Simulation summary

According to DFT-PBEsol, the C_N defect (site 1 of 8) in ordered Ge₁.₅Si₁.₅N₄ (space group #6) (with 6.25% carbon) has a computed maximum bandgap in the neighbourhood of the Fermi energy of 1.542 eV and a computed energy gap between occupied and unoccupied states of 0.330 eV.

At the DFT-PBE level, a neutral Sc vacancy (site 2 of 2) in YSc4N5 (space group C2/m) (30-atom cell) (remark: doubtful: the moment doesn't fit the electron count, so bands are partly filled on this k-mesh) shows a computed maximum bandgap in the neighbourhood of the Fermi energy of 0.563 eV and a computed energy gap between occupied and unoccupied states of 0.000 eV.

According to DFT-HSE06, the As_S defect in corderoite (Hg₃S₂Cl₂) (1-in-8 replacement) (remark: doubtful) has a computed maximum bandgap in the neighbourhood of the Fermi energy of 1.352 eV. In experiments on undoped Hg3S2Cl2 (I213), the band gap is 2.56 eV (indirect).

At the DFT-PBEsol level, InGaAlN₃ (space group #156) shows a computed maximum bandgap in the neighbourhood of the Fermi energy of 0.493 eV and a computed energy gap between occupied and unoccupied states of 0.493 eV.

At the revTPSS level, As substituting for Sb in AlSb (space group F-43m) (1 in 16) shows a computed maximum bandgap in the neighbourhood of the Fermi energy of 1.181 eV and a computed energy gap between occupied and unoccupied states of 1.181 eV. Measurements on undoped AlSb (F-43m) find a band gap of 1.6 eV.

According to DFT-PBEsol, the neutral Va_O defect (next to 1 Si) in ordered ZrGe₀.₅Si₀.₅O₄ (space group #82) (24-atom supercell) has a computed maximum bandgap in the neighbourhood of the Fermi energy of 1.913 eV and a computed energy gap between occupied and unoccupied states of 1.913 eV.

At the DFT-PBE level, ordered PbS₀.₅Se₀.₂₅Te₀.₂₅ (space group #10) shows a computed maximum bandgap in the neighbourhood of the Fermi energy of 0.310 eV and a computed energy gap between occupied and unoccupied states of 0.310 eV.

According to DFT-r2SCAN, NaSr₂LaTi₄O₁₂ (space group #111) has a computed maximum bandgap in the neighbourhood of the Fermi energy of 2.259 eV and a computed energy gap between occupied and unoccupied states of 2.259 eV.

According to DFT-PBEsol, CsKMnH6 (space group F-43m) has a computed maximum bandgap in the neighbourhood of the Fermi energy of 2.342 eV and a computed energy gap between occupied and unoccupied states of 2.342 eV.

At the DFT-HSE06 level, the neutral Va_Ge defect in rhombohedral CsGeI₃ (45-atom supercell) shows a computed maximum bandgap in the neighbourhood of the Fermi energy of 2.091 eV. When undoped CsGeI3 (R3m) is measured, the band gap is 1.6 eV.

According to HSEsol, the neutral Va_Ag defect in ReAg₂Cl₆ (space group #148) (36-atom supercell) (remark: not the ground state) has a computed maximum bandgap in the neighbourhood of the Fermi energy of 1.796 eV, a computed energy gap between occupied and unoccupied states of 0.256 eV, a net spin magnetisation per cell of 11 μ_B and a largest local spin magnetic moment μ_spin of 2.566 μ_B.

At the PBE+D3(BJ) level, the neutral Va_Zn defect in Zn₂SiO₄ phase II (28-atom supercell) shows a computed maximum bandgap in the neighbourhood of the Fermi energy of 3.022 eV and a computed energy gap between occupied and unoccupied states of 0.000 eV. Measurements on undoped Zn2SiO4 (willemite, R-3) find a band gap of 5.4 eV.

According to DFT-PBE, the Zn_Al defect in ordered InGa₀.₅Al₀.₅O₃ (space group #146) (1-in-4 replacement) has a computed maximum bandgap in the neighbourhood of the Fermi energy of 1.752 eV and a computed energy gap between occupied and unoccupied states of 0.000 eV.

According to DFT-HSE06, a neutral Sc vacancy in ScAlN2 (space group P4/mmm) (32-atom cell) has a computed maximum bandgap in the neighbourhood of the Fermi energy of 2.423 eV and a computed energy gap between occupied and unoccupied states of 0.000 eV.

According to HSE06@PBE, CSiO4 (space group I41md) has a computed maximum bandgap in the neighbourhood of the Fermi energy of 7.106 eV and a computed energy gap between occupied and unoccupied states of 7.106 eV.

According to DFT-r2SCAN, the Al_Cd defect in ordered Zn₀.₅Cd₀.₅Ge₀.₅Si₀.₅O₃ (space group #146) (1-in-4 replacement) has a computed maximum bandgap in the neighbourhood of the Fermi energy of 3.167 eV and a computed energy gap between occupied and unoccupied states of 0.000 eV.

At the HSE06@PBE level, the neutral Si_C defect (site 2 of 2) in Si₆GeC₅ (space group #157) (36-atom supercell) shows a computed maximum bandgap in the neighbourhood of the Fermi energy of 2.006 eV and a computed energy gap between occupied and unoccupied states of 2.006 eV.

At the DFT-r2SCAN level, Sc substituting for Al (site 3 of 3) in AlGaN2 (space group P3m1) (1 in 12) shows a computed maximum bandgap in the neighbourhood of the Fermi energy of 3.175 eV and a computed energy gap between occupied and unoccupied states of 3.175 eV.

According to DFT-HSE06, BaPbAlTaO₆ (space group #119) has a computed maximum bandgap in the neighbourhood of the Fermi energy of 4.596 eV and a computed energy gap between occupied and unoccupied states of 4.596 eV.

At the DFT-HSE06 level, the neutral C_Si defect (site 1 of 2) in 4H-SiC (32-atom supercell) shows a computed maximum bandgap in the neighbourhood of the Fermi energy of 2.982 eV and a computed energy gap between occupied and unoccupied states of 2.982 eV. As measured, undoped SiC (4H, P63mc) has a band gap of 3.3 eV (approximate).

According to HSE06@PBE, the neutral Fᵢ defect in Zr₃Si₃N₈ (space group #146) (28-atom supercell) (remark: doubtful) has a computed maximum bandgap in the neighbourhood of the Fermi energy of 2.099 eV.

According to DFT-HSE06, the neutral Va_Se defect in a sheet of GaSe (36-atom supercell) has a computed maximum bandgap in the neighbourhood of the Fermi energy of 1.406 eV and a computed energy gap between occupied and unoccupied states of 1.406 eV.

According to r2SCAN+D4, Au substituting for Zn in HgZnTe2 (space group R3m) (1 in 7) has a computed maximum bandgap in the neighbourhood of the Fermi energy of 0.333 eV and a computed energy gap between occupied and unoccupied states of 0.000 eV.

According to DFT-r2SCAN, a neutral Te vacancy in wurtzite CdTe (space group P63mc) (36-atom cell) (remark: doubtful) has a computed maximum bandgap in the neighbourhood of the Fermi energy of 1.250 eV. Experiment gives CdTe (P63mc) a band gap of 1.47 eV (film, UV-Vis absorption).

At the HSE06@PBE level, a neutral N-on-P antisite in Al4N3P (space group Pm) (under +1.5% of biaxial strain in the (001) plane (on the ordered crystal's own axes), 32-atom cell) shows a computed maximum bandgap in the neighbourhood of the Fermi energy of 2.146 eV and a computed energy gap between occupied and unoccupied states of 2.146 eV.

At the DFT-PBE level, the S_Se defect (next to 1 Mg and 3 Y) in ordered Y₂Mg₀.₅Zn₀.₅Se₄ (space group #119) (1-in-16 replacement) shows a computed maximum bandgap in the neighbourhood of the Fermi energy of 0.698 eV and a computed energy gap between occupied and unoccupied states of 0.698 eV.

At the rev-vdW-DF2 level, a neutral Mn vacancy in MnBi2Te4 (space group R-3m) (under +3% of biaxial strain in the (0001) plane, 28-atom cell) shows a computed maximum bandgap in the neighbourhood of the Fermi energy of 0.252 eV and a computed energy gap between occupied and unoccupied states of 0.000 eV. Experiment gives undoped MnBi2Te4 (R-3m) a band gap of 0.17 eV (single crystal, 30 K, infrared interband onset).

At the PBE0@PBE level, the neutral Zn_Mg defect (site 2 of 2) in MgZn₂O₃ (space group #156) (36-atom supercell) shows a computed maximum bandgap in the neighbourhood of the Fermi energy of 3.620 eV and a computed energy gap between occupied and unoccupied states of 3.620 eV. Experimentally, MgZn2O3 (alloy, P63mc) has a band gap of 3.99 eV (film, optical transmission).

At the HSE06@PBE level, ordered In₀.₅Ga₀.₂₅Al₀.₂₅P (space group #25) shows a computed maximum bandgap in the neighbourhood of the Fermi energy of 1.878 eV and a computed energy gap between occupied and unoccupied states of 1.878 eV. Experimentally, In0.5Ga0.25Al0.25P (alloy, F-43m) has a band gap of 2.25 eV (disordered alloy, at direct-indirect crossover composition).

According to DFT-r2SCAN, the neutral Va_O defect in NaInO₂ (space group #166) (28-atom supercell) has a computed maximum bandgap in the neighbourhood of the Fermi energy of 1.893 eV and a computed energy gap between occupied and unoccupied states of 1.893 eV. When undoped NaInO2 (rhombohedral delafossite, R-3m) is measured, the band gap is 3.9 eV (powder, diffuse reflectance spectroscopy).

According to HSE06@PBE, a neutral O vacancy (site 4 of 4) in GeSi3O8 (space group Pmmm) (36-atom cell) has a computed maximum bandgap in the neighbourhood of the Fermi energy of 3.584 eV and a computed energy gap between occupied and unoccupied states of 3.584 eV.

At the r2SCAN0 level, SnSi4C5 (space group R3m) shows a computed maximum bandgap in the neighbourhood of the Fermi energy of 2.813 eV and a computed energy gap between occupied and unoccupied states of 2.813 eV.